monoclinic La4S2TeSeH4 (C2/m, monoclinic), +2.4% biaxial strain parallel to (001), zero out-of-plane strain | HSE06 | calculated Eg: 2.81 eV
tetragonal Cu2Bi2O2SSe (P4mm, tetragonal), uniaxial [001] strain of +2.4%, laterally clamped | DSH | calculated Eg: 1.42 eV; vs measured: unstrained BiCuOS0.5Se0.5 (alloy, P4/nmm): band gap = 0.89 eV (infrared diffuse reflectance)